First-principles data

* C4H5BrN2O (#2), biaxially strained by -3% in the (001) plane: TASK theoretical band gap 4.6 eV
* chalcopyrite CuBS2: HSE theoretical band gap 2.8 eV [lab value: optical gap 3.61 eV (at an unstated temperature, by diffuse reflectance, on a powder)]
* MgScIr4 (#216): HSE12s theoretical band gap 0.0 eV
* In4GaN5 (#87), uniaxial [100] strain of +1.6%, laterally clamped: DFT-LDA (remark: doubtful: the gap is so narrow that the bands may be crossed or inverted) theoretical band gap 0.1 eV [lab value: Ga0.2In0.8N (alloy, P63mc): band gap 0.98 eV (film, 10 K, photoluminescence)]
* MgHg3Se4 (#7), uniaxial strain ∥ [001]: +2%: HSE theoretical band gap 0.6 eV
* LaAgAuGa2 (P4/nmm): HSEsol theoretical band gap 0.0 eV
* Rb2MoOCl5 (#107): r²SCAN theoretical band gap 1.4 eV
* α-MoO3 (Pnma), +2.4% biaxial strain in the (010) plane, other dimensions held: HSE theoretical band gap 3.6 eV [lab value: unstrained MoO3 (Pnma): band gap 2.9 eV (direct)]
* Co2Pt2Cu3 (#12), biaxially strained by +1.5% in the (001) plane, cell otherwise fixed: PBEsol+DMFT theoretical band gap 0.0 eV
* L12 Au3Cu: vdW-DF3-opt1 theoretical band gap 0.0 eV [lab value: band gap 0 eV (ordered L1_2, metallic, no gap)]
* Pb4HgSeTe4 (I4mm): HSE theoretical band gap 0.0 eV
* RbVOBr4 (#5): TASK theoretical band gap 1.3 eV